Computed values

SevenNet-l3i5 (machine-learned potential) run on TiTaRu2 (space group P4/mmm), +1% uniaxial strain along [001] finished: energy relative to the unstrained cell = 0.357 meV/atom, uniaxial stress, positive in tension = 0.711 GPa
SevenNet-0 (machine-learned potential) run on B2 NiZn finished: volume = 12.0 Å³/atom [lab value: volume 12.30 Å³/atom (diffraction)]
SevenNet-l3i5 (machine-learned potential) run on Li2NbPO6 (space group R3) finished: volume = 10.0 Å³/atom
HSE06@PBE run on ordered Ga0.75Al0.25N (space group #6), (001) biaxial strain, ε = -3% finished: calculated smallest direct gap = 3.966 eV [lab value: Ga0.75Al0.25N (alloy, P63mc): band gap 3.95 eV (film, 106 nm, 300 K, spectroscopic ellipsometry)]